Computed values

## tetragonal Ni4FeS4 (space group I-42m)
r2SCAN results
atomic volume: 15 Å³/atom

## tetragonal NaAlTe2 (space group I-42d)
r2SCAN+rVV10 results
atomic volume: 33 Å³/atom

## tetragonal LiBa2CuN2 (space group P42/mnm)
r2SCAN+rVV10 results
atomic volume: 20 Å³/atom

## δ′-Ti2N (space group I41/amd)
r2SCAN results
atomic volume: 13 Å³/atom
experiment: volume 12.58 Å³/atom (diffraction)